{"formula": "w-aluminum nitride", "xc": "r²SCAN", "lattice parameter c [Å]": 4.979, "measured": "a = 3.111, c = 4.974 Å (hexagonal, ceramic, after sintering at 4.95 GPa and 1700 C, X-ray diffraction)"}
{"formula": "α-niobium dioxide", "xc": "PBE", "lattice parameter c [Å]": 6.044, "measured": "a = 13.7, c = 5.987 Å (diffraction)"}